First-principles data

crystal  space group  theory  result  observed
tetragonal RuGa$_2$  P4/mmm, tetragonal  r2SCAN  E$_f$ -0.3 eV per atom  RuGa2 (Fddd): formation enthalpy -123 kJ/mol, or -0.4249 eV/atom (powder, high-temperature direct synthesis calorimetry)
FePt2Ga  P4/mmm  PBEsol+DMFT  maximum PM-phase persistent d-shell moment 2.643 μB; instantaneous d-shell moment (maximum over sites) 2.812 μB  -